| Formula | Symmetry | System | Method | Remark | Result | observed |
|---|---|---|---|---|---|---|
| cubic BN | - | - | r2SCAN+D3 | - | ΔEf -1.37 eV per atom | formation enthalpy = -266.9 kJ/mol, or -1.383 eV/atom (powder, 298.15 K, fluorine bomb calorimetry) |
| covellite CuS | - | - | BLYP | without LO-TO splitting | top zone-centre optical mode 390 cm⁻¹ | CuS (hexagonal, P63/mmc): highest zone-centre phonon = 474 cm⁻¹ (film, Raman spectroscopy) |
| rhombohedral AgO₃Ta | R3c, no. 161 | structure relaxed at the r²SCAN level | G₀W₀@HSE06 | - | theoretical lowest direct bandgap 4.08 eV | - |
| body-centered cubic Na | - | - | DFT-LDA | - | mean atomic volume 33.3 Å^3/atom | volume = 37.98 Å³/atom (78 K, diffraction) |